First-principles data

When Rb (Im-3m) (+1.6% biaxial strain in the (001) plane) is calculated with GGA-PBEsol (remark: doubtful: the k-mesh, or the interpolation on it, may be too coarse), the mean atomic volume is 86.3 Å³ per atom. As measured, unstrained Rb (Im-3m) has a volume of 88.70 Å³/atom (90 K, diffraction).

When tetragonal TaW2 (I4/mmm) is calculated with LDA, the mean atomic volume is 15.9 Å³ per atom.

We ran MACE-MPA-0 (machine-learned potential) on tetragonal TiRuNiAl (P4mm) and found that its mean atomic volume is 13.5 Å³ per atom.

When LaCuSb2 (P4/nmm) is calculated with PET-OMAD-S (machine-learned potential), the mean atomic volume is 24.0 Å³ per atom.

We ran GGA-PBEsol on orthorhombic SrSi (strontium monosilicide) (Cmcm) and found that its mean atomic volume is 26.7 Å³ per atom. When it is measured, the volume is 27.64 Å³/atom (diffraction).

We ran PW91 on fcc platinum (ε_[110] = -0.8%, uniaxial) and found that its mean atomic volume is 15.7 Å³ per atom. In experiments on unstrained Pt (Fm-3m), the volume is 15.09 Å³/atom (diffraction).

We ran GGA-PBE on A15 Mo3Os (Pm-3n) and found that its mean atomic volume is 15.6 Å³ per atom. Experimentally, Mo3Os (Pm-3n) has a volume of 15.33 Å³/atom (diffraction).

When zinc-blende ZnSe is calculated with WC, the mean atomic volume is 22.3 Å³ per atom. Measurements on ZnSe (F-43m) find a volume of 22.55 Å³/atom (diffraction).